{"compound": "ordered InGa₀.₅Al₀.₅O₃", "space_group": "#146", "method": "PBEsol", "remark": "without LO-TO splitting", "highest-frequency Γ mode without LO–TO splitting [cm⁻¹]": 646}
{"compound": "zinc-blende SiGe", "space_group": "F-43m", "system": "+0.75% biaxial strain in the (001) plane", "measured": "Si0.5Ge0.5 (diamond-type random alloy, Fd-3m): highest zone-centre phonon 490 cm⁻¹ (film, 300 K, Raman scattering)", "method": "PBE", "remark": "without LO-TO splitting", "highest-frequency Γ mode without LO–TO splitting [cm⁻¹]": 396}
{"compound": "hexagonal CsMgCl3", "space_group": "P63/mmc", "method": "LDA", "remark": "without LO-TO splitting", "highest-frequency Γ mode without LO–TO splitting [cm⁻¹]": 423}
{"compound": "Rb₂VNbO₆", "space_group": "#225", "method": "PBEsol", "remark": "without LO-TO splitting", "highest-frequency Γ mode without LO–TO splitting [cm⁻¹]": 786}
{"compound": "NaMg2Ta3O10", "space_group": "P4/mmm", "method": "PBE", "remark": "without LO-TO splitting", "highest-frequency Γ mode without LO–TO splitting [cm⁻¹]": 887}
{"compound": "ordered InGa₀.₅Al₀.₅Se₃", "space_group": "#146", "method": "SevenNet-l3i5 (machine-learned potential)", "remark": "without LO-TO splitting", "highest-frequency Γ mode without LO–TO splitting [cm⁻¹]": 239}
{"compound": "Cs2LiInBr6", "space_group": "Fm-3m", "method": "PBE", "remark": "without LO-TO splitting", "highest-frequency Γ mode without LO–TO splitting [cm⁻¹]": 182}
{"compound": "ordered Sn₀.₆₂₅Si₀.₃₇₅", "space_group": "#215", "method": "PBEsol", "remark": "doubtful; without LO-TO splitting", "highest-frequency Γ mode without LO–TO splitting [cm⁻¹]": 329}
{"compound": "VCrSi₂", "space_group": "#4", "method": "vdW-DF", "remark": "without LO-TO splitting", "highest-frequency Γ mode without LO–TO splitting [cm⁻¹]": 457}
{"compound": "rutile NiF₂", "system": "under biaxial strain of +3% in the (001) plane", "method": "CHGNet 0.3.0 (machine-learned potential)", "remark": "without LO-TO splitting", "highest-frequency Γ mode without LO–TO splitting [cm⁻¹]": 397}
{"compound": "HfTi7N8", "space_group": "P2/m", "method": "PET-OMAD-S (machine-learned potential)", "remark": "without LO-TO splitting", "highest-frequency Γ mode without LO–TO splitting [cm⁻¹]": 631}
{"compound": "W2Mo3N5", "space_group": "P-6m2", "method": "MACE-MPA-0 (machine-learned potential)", "remark": "without LO-TO splitting", "highest-frequency Γ mode without LO–TO splitting [cm⁻¹]": 592}
{"compound": "calcite-type ScBO₃", "method": "PBE", "remark": "without LO-TO splitting", "highest-frequency Γ mode without LO–TO splitting [cm⁻¹]": 1191}
{"compound": "In₆AlAs₇", "space_group": "#119", "method": "SevenNet-0 (machine-learned potential)", "remark": "without LO-TO splitting", "highest-frequency Γ mode without LO–TO splitting [cm⁻¹]": 309}
{"compound": "cubic antiperovskite Ba₃NAs", "system": "uniaxial strain ∥ [111]: +1%, transverse dimensions constant", "method": "PET-OMat-S (machine-learned potential)", "remark": "without LO-TO splitting", "highest-frequency Γ mode without LO–TO splitting [cm⁻¹]": 116}
{"compound": "Co₂PtNi", "space_group": "#47", "method": "SevenNet-0 (machine-learned potential)", "remark": "without LO-TO splitting", "highest-frequency Γ mode without LO–TO splitting [cm⁻¹]": 254}
{"compound": "LiYTe2", "space_group": "R-3m", "method": "PBEsol", "remark": "without LO-TO splitting", "highest-frequency Γ mode without LO–TO splitting [cm⁻¹]": 224}
{"compound": "Ge2BiSb3Te8", "space_group": "C222", "method": "MACE-MPA-0 (machine-learned potential)", "remark": "without LO-TO splitting", "highest-frequency Γ mode without LO–TO splitting [cm⁻¹]": 141}
{"compound": "TiO2", "space_group": "P3221", "system": "on the lattice of GeO2", "measured": "unstrained TiO2 (rutile, P42/mnm): highest zone-centre phonon 826 cm⁻¹ (single crystal, B2g mode)", "method": "rigid-ion Morse (force field)", "remark": "without LO-TO splitting", "highest-frequency Γ mode without LO–TO splitting [cm⁻¹]": 942}
{"compound": "Ti₄CN₃", "space_group": "#221", "system": "external pressure of 5 GPa", "method": "PBEsol", "remark": "without LO-TO splitting", "highest-frequency Γ mode without LO–TO splitting [cm⁻¹]": 639}
{"compound": "ordered Sc₀.₂₅Ga₀.₂₅Al₀.₅N", "space_group": "#6", "system": "+2.25% uniaxial deformation along [010]", "method": "PBEsol", "remark": "without LO-TO splitting", "highest-frequency Γ mode without LO–TO splitting [cm⁻¹]": 732}
{"compound": "Al3As2Sb", "space_group": "P3m1", "system": "+0.5% biaxial strain in the (10-10) plane", "method": "PET-OMat-S (machine-learned potential)", "remark": "without LO-TO splitting", "highest-frequency Γ mode without LO–TO splitting [cm⁻¹]": 351}
{"compound": "ordered Zr₀.₅Hf₀.₅Si₀.₅Ge₀.₅", "space_group": "#25", "method": "PET-OMat-S (machine-learned potential)", "remark": "without LO-TO splitting", "highest-frequency Γ mode without LO–TO splitting [cm⁻¹]": 332}
{"compound": "Li₃Ag", "space_group": "#225", "system": "under biaxial strain of +1.6% in the (001) plane", "method": "BLYP", "remark": "without LO-TO splitting", "highest-frequency Γ mode without LO–TO splitting [cm⁻¹]": 352}
{"compound": "Al4PAs3", "space_group": "Amm2", "method": "GFN1-xTB (tight binding)", "remark": "without LO-TO splitting", "highest-frequency Γ mode without LO–TO splitting [cm⁻¹]": 393}
{"compound": "InGaAlSb₃", "space_group": "#8", "method": "PBEsol", "remark": "without LO-TO splitting", "highest-frequency Γ mode without LO–TO splitting [cm⁻¹]": 306}
{"compound": "TaTiN2", "space_group": "P4/mmm", "system": "+2.4% biaxial strain in the (001) plane, other dimensions held", "method": "LDA", "remark": "without LO-TO splitting", "highest-frequency Γ mode without LO–TO splitting [cm⁻¹]": 549}
{"compound": "SnSi7", "space_group": "P-43m", "system": "+1% uniaxial strain along [110]", "method": "PBEsol", "remark": "without LO-TO splitting", "highest-frequency Γ mode without LO–TO splitting [cm⁻¹]": 472}
{"compound": "YAl₃B₂N₆", "space_group": "#156", "method": "PET-MAD-S 1.6 (machine-learned potential)", "remark": "without LO-TO splitting", "highest-frequency Γ mode without LO–TO splitting [cm⁻¹]": 1171}
{"compound": "ordered Hf₀.₂₅Zr₀.₅Ti₀.₂₅O₂", "space_group": "#21", "method": "r2SCAN", "remark": "without LO-TO splitting", "highest-frequency Γ mode without LO–TO splitting [cm⁻¹]": 820}
{"compound": "Ti₄C₃Si MAX phase", "method": "PET-MAD-S 1.6 (machine-learned potential)", "remark": "without LO-TO splitting", "highest-frequency Γ mode without LO–TO splitting [cm⁻¹]": 668}
{"compound": "MoSeTe", "system": "isolated sheet, uniaxial ε = +3% along the shortest lattice translation", "method": "PBEsol", "remark": "without LO-TO splitting", "highest-frequency Γ mode without LO–TO splitting [cm⁻¹]": 324}